1. orthorhombic Mg2NiSc (space group No. 63): r²SCAN mean atomic volume 19.0 Å3/atom
2. MnPd5S (space group P4/mmm): Boltzmann equation in the hybrid HSE06 κ_C/(κ_P + κ_C) at room temperature (phonon BTE, HSE06) 7.78 %, mode-averaged relative phonon linewidth ⟨Γ/ω⟩ (HSE06 + BTE, 300 K) 3.11 %
3. tetragonal SSc2Si (space group No. 141), temperature: 300, grain: 20: Boltzmann equation in r2SCAN+rVV10 mean fractional phonon linewidth at room temperature from r²SCAN Boltzmann transport calculations 0.49 %, fractional contribution of intermode tunnelling to κ_ph at room temperature from the phonon Boltzmann equation in r2SCAN 1.31 %
4. (112) orthorhombic CdPtSr surface (space group No. 62): r²SCAN surface energy γ 0.79 J m-2
5. monoclinic Ca2Ga2GeO7 (space group No. 4): r²SCAN electronic part of the relative permittivity at the r²SCAN level 3.15
6. Hf3Se2 (space group I4/mmm): optB86b-vdW mass density 11.00 g/cm^3, formation energy ΔE_cp relative to the most competing phases 37 meV per atom, DOS(E_F) 0.33 per eV per atom
7. tetragonal FeNi4S4 (space group No. 99): r²SCAN net magnetization 0.00 μB per atom
8. monoclinic Co4GaY4 (space group No. 12): r²SCAN mean atomic volume 19.6 Å3/atom
9. LaAu11Al (space group C2/m): r2SCAN, with independent particles Im(ñ) of the film at 365 nm 2.33, Re(ñ) of the film at 365 nm 1.93
10. monoclinic Fe2Ni3 (space group No. 12): r²SCAN largest local moment 3.03 Bohr magnetons, magnetisation μ_0M 1.68 T, Fermi-level spin polarization magnitude 59 %, E(lowest non-FM order) − E(FM) 88 meV per magnetic atom; vs measured: Fe0.4Ni0.6 (alloy, Fm-3m): saturation moment per atom 1.5 μB (magnetisation)
11. CaBi2 (space group C2/m): r2SCAN+rVV10 hyperbolic bandwidth 1.45 eV, C* value in CIELAB colour space 1, L* value 78.9, colour coordinate a* 1, CIE b* 1, lowest of the three principal plasma energies 1.46 eV
12. (112) tetragonal GaNb5Sb2 surface (space group No. 140): r²SCAN workfunction 3.81 eV
13. orthorhombic gadolinium pyrosilicate (space group No. 62): Boltzmann equation in r2SCAN (remark: without scattering by spins) anisotropy factor κ_lat(max)/κ_lat(min) at room temperature from the BTE with the r2SCAN meta-GGA 1.34, lowest directional κ_L at room temperature (r2SCAN) 4.11 W/m·K, average κ_L at room temperature (BTE, r2SCAN) 4.76 W/m·K
14. orthorhombic CdLa2N (space group No. 63): r²SCAN rms Fermi velocity 4.04 10⁵ m/s, intraband plasma frequency for a-axis polarisation 3.64 eV, b-axis plasma frequency 1.88 eV, ω_p (E ∥ c) 3.32 eV
15. tetragonal AsS3Sc4 (space group No. 139): r²SCAN superconducting gap variation across the Fermi surface (r2SCAN, SOC-corrected where applicable) 77 %, London magnetic penetration depth of the defect-free crystal (r2SCAN plus any SOC correction) 45 nm, intrinsic coherence length ξ_0 (r²SCAN, SOC-corrected where applicable) 372 nm, twice the first moment of the Eliashberg function α²F(ω) 256 meV², r2SCAN logarithmically averaged phonon energy ħω_log, with the spin-orbit coupling correction if any 19.9 meV
16. tetragonal CdCs2GeTe4 (space group No. 121): r2SCAN+rVV10 mass density 5.28 g/cm^3, formation energy ΔE_cp relative to the most competing phases -2 meV per atom, cohesive energy 2.88 eV/atom
17. (103) tetragonal Cd3MnTe4 surface (space group No. 121): r²SCAN surface energy γ 0.43 J m-2
18. rhombohedral NOY2 (space group No. 166): r²SCAN reflectance difference between polarizations at 633 nm 15 points, avg. imaginary dielectric constant from band-to-band transitions (800–2500 nm) 3.3, mean absorption cross section per unit volume of a small sphere in water at wavelengths from 700 to 1350 nm 4.7 μm² per μm³, mean absorption cross section per unit volume of a small sphere in water at wavelengths from 400 to 700 nm 56.7 μm² per μm³
19. rhombohedral Al3Cr2Dy2Fe12 (space group No. 166): r²SCAN mean atomic volume 13.9 Å3/atom
20. tetragonal Cu2Ga2La (space group No. 139): r²SCAN mean atomic volume 18.4 Å3/atom
21. rhombohedral Fe3Mo2Si (space group No. 166): OFR2 mass density 8.76 g/cm^3, DOS(E_F) 0.77 per eV per atom
22. ZrSiO4 (space group I41/amd): Boltzmann equation in r2SCAN fractional contribution of intermode tunnelling to κ_ph at room temperature from the phonon Boltzmann equation in r2SCAN 1.66 %, maximum-to-minimum directional phonon thermal conductivity ratio at room temperature from the r²SCAN functional 1.2, lowest directional κ_L at room temperature (r2SCAN) 20.2 W/m·K, mode-averaged phonon linewidth normalized by frequency at room temperature with the r2SCAN meta-GGA 0.9 %, average κ_L at room temperature (BTE, r2SCAN) 21.52 W/m·K; vs measured: thermal conductivity 5.7 W/(m K) (zircon, 293 K)
23. (102) tetragonal Ag2Au3Zn3 surface (space group No. 99): GGA-PBEsol surface energy γ 1.15 J m-2
24. orthorhombic RhSiY2 (space group No. 38): r²SCAN bulk resistivity at room temperature 75.4 μΩ-cm
25. Mg4Te3Se (space group Pmn21): r²SCAN calculated min. direct gap 3.08 eV
26. monoclinic Hf2Se3 (space group No. 9): r2SCAN+rVV10, from the Fermi surface mean intraband plasma frequency 3.11 eV
27. (100) tetragonal BeP4Si2Zn surface (space group No. 82): r²SCAN surface energy γ 1.12 J m-2
28. orthorhombic silicon diarsenide: rev-vdW-DF2 formation energy from the elements -0.07 eV/atom; vs measured: formation enthalpy -11.1 kJ/mol (298 K, direct synthesis drop calorimetry)
29. rhombohedral BaPb3 (space group No. 166): r²SCAN mass density 9.20 g/cm^3, formation energy ΔE_cp relative to the most competing phases 7 meV per atom, cohesive energy 3.12 eV/atom, DOS(E_F) 0.49 per eV per atom; vs measured: density 9.62 g/cm³ (Mg3In type, single crystal, X-ray density, single-crystal X-ray diffraction)
30. Ca3Al2GeAs (space group Imm2), spin-orbit: if heavy: anisotropic Eliashberg theory in r2SCAN anisotropic Eliashberg Tc with the r2SCAN functional (incl. SOC correction, if any) 7.4 K
31. monoclinic Ga2Mg2N4Sr (space group No. 8): r2SCAN+rVV10 mean atomic volume 12.7 Å3/atom
32. monoclinic Al2Sr3Zn4 (space group No. 12): r²SCAN mean atomic volume 25.0 Å3/atom